We ran PET-MAD-S 1.6 (machine-learned potential) on Ga5P2Sb3 in I-4m2 (remark: without LO-TO splitting) and found that its ω_max(Γ) is 338 cm-1.
When ordered AlAs0.2Sb0.8 in R3m, No. 160 (+0.75% shear strain between [0001] and [11-20]) is calculated with MACE-MPA-0 (machine-learned potential) (remark: without LO-TO splitting), the ω_max(Γ) is 318 cm-1.
When TaTi3CN3 in P4mm, No. 99 is calculated with PET-OMat-S (machine-learned potential) (remark: without LO-TO splitting), the ω_max(Γ) is 651 cm-1.
When Mg4PtCu in I422 is calculated with PET-MAD-S 1.6 (machine-learned potential) (remark: without LO-TO splitting), the ω_max(Γ) is 278 cm-1.
When Sc3RhZn2 intermetallic in P4/mmm, No. 123 is calculated with PET-OMat-S (machine-learned potential) (remark: without LO-TO splitting), the ω_max(Γ) is 261 cm-1.
When Ti6HfTa2In3 intermetallic in Cmmm, No. 65 is calculated with PET-OMat-S (machine-learned potential) (remark: without LO-TO splitting), the ω_max(Γ) is 235 cm-1.
When BaSrCu3O5 (barium strontium copper oxide) in Amm2, No. 38 is calculated with r2SCAN (remark: without LO-TO splitting), the ω_max(Γ) is 601 cm-1.
We ran PBEsol on La4Lu2O9 (lanthanum lutetium oxide) in P3m1, No. 156 (remark: without LO-TO splitting) and found that its ω_max(Γ) is 566 cm-1.
When TaPd2Al in P4/mmm is calculated with PBEsol (remark: without LO-TO splitting), the ω_max(Γ) is 302 cm-1.
When Cd2Y6Ga3Si in I4mm is calculated with SevenNet-l3i5 (machine-learned potential) (remark: without LO-TO splitting), the ω_max(Γ) is 204 cm-1.
We ran MACE-MPA-0+D3(BJ) (machine-learned potential) on InSbS4 in P2/m, No. 10 (remark: doubtful: it relaxed to a cell whose proportions differ from the given one's by over 8%; without LO-TO splitting) and found that its ω_max(Γ) is 305 cm-1.
We ran r2SCAN on SrZnO2 (strontium zinc oxide) in Pnma, No. 62 (at 4 GPa) (remark: without LO-TO splitting) and found that its ω_max(Γ) is 668 cm-1.
When Ca3Sn2O7 in Cmmm is calculated with rigid-ion Morse (force field) (remark: without LO-TO splitting), the ω_max(Γ) is 891 cm-1.
When CaFe2Si2 in I4/mmm (-2% uniaxial strain along [100]) is calculated with r2SCAN (remark: without LO-TO splitting), the ω_max(Γ) is 371 cm-1.
We ran PBEsol on AgMg2GaSe4 (silver magnesium gallium selenide) in I-42m, No. 121 (remark: without LO-TO splitting) and found that its ω_max(Γ) is 282 cm-1.
When CsLuInF7 (cesium lutetium indium fluoride) in Amm2, No. 38 is calculated with PBEsol (remark: without LO-TO splitting), the ω_max(Γ) is 495 cm-1.
We ran PBEsol on Pb4PtS4Se in R-3m, No. 166 (remark: without LO-TO splitting) and found that its ω_max(Γ) is 257 cm-1.
When rock-salt SnTe in Fm-3m, No. 225 (-1.5% uniaxial strain along [001]) is calculated with vdW-DF3-opt1 (remark: without LO-TO splitting), the ω_max(Γ) is 35 cm-1. Measurements on unstrained SnTe (rock salt, Fm-3m) find a zone-centre TO phonon of 3.2 meV (4 K).
We ran PBEsol on TaPd5 in Cmmm (remark: without LO-TO splitting) and found that its ω_max(Γ) is 220 cm-1.
When CdGa2Se4 (cadmium gallium selenide) in P-42m, No. 111 (on the lattice of MgGa2Se4) is calculated with r2SCAN (remark: without LO-TO splitting), the ω_max(Γ) is 272 cm-1. In the lab, unstrained CdGa2Se4 (I-4) shows a highest zone-centre phonon of 257 cm⁻¹ (single crystal, room-temperature Raman).
When Al3B3As4Sb2 in P3m1 is calculated with PBEsol (remark: without LO-TO splitting), the ω_max(Γ) is 609 cm-1.
We ran r2SCAN+D3(BJ) on W2Mo2S7Se in P3m1, No. 156 (-1.5% biaxial strain in the (0001) plane) (remark: without LO-TO splitting) and found that its ω_max(Γ) is 479 cm-1.
When MgSnPAs in R3m, No. 160 is calculated with PBEsol (remark: without LO-TO splitting), the ω_max(Γ) is 380 cm-1.
We ran r2SCAN+rVV10 on MoPtTe4 (molybdenum platinum telluride) in P-3m1, No. 164 (remark: without LO-TO splitting) and found that its ω_max(Γ) is 179 cm-1.
We ran PBEsol on InGaBP3 in P6_3mc, No. 186 (remark: without LO-TO splitting) and found that its ω_max(Γ) is 679 cm-1.
We ran PBEsol on pyrite PtN2 (remark: without LO-TO splitting) and found that its ω_max(Γ) is 914 cm-1. Experiment gives it a highest zone-centre phonon of 891 cm⁻¹ (Raman).
When ordered GaP0.25As0.75 in Amm2, No. 38 is calculated with r2SCAN (remark: without LO-TO splitting), the ω_max(Γ) is 345 cm-1.
We ran rVV10 on NO2 in P-1 (at 8 GPa) (remark: without LO-TO splitting) and found that its ω_max(Γ) is 1677 cm-1. Experiment gives NO2 (Im-3) at ambient pressure a highest zone-centre phonon of 1724 cm⁻¹ (Raman).
We ran BEEF-vdW on LiVTe2 (lithium vanadium telluride) in P6_3/mmc, No. 194 (+2% biaxial strain in the (0001) plane, other dimensions held) (remark: doubtful: the result may have an error that comes from the set-up or the analysis; without LO-TO splitting) and found that its ω_max(Γ) is 275 cm-1.
When ordered CdSe0.2Te0.8 in R3m, No. 160 is calculated with r2SCAN (remark: without LO-TO splitting), the ω_max(Γ) is 183 cm-1.
When Zn2Al2S2Se3 in P-3m1, No. 164 is calculated with LDA (remark: without LO-TO splitting), the ω_max(Γ) is 559 cm-1.
We ran HSE06 on BeSiAs2 in Pna2_1, No. 33 (remark: without LO-TO splitting) and found that its ω_max(Γ) is 546 cm-1.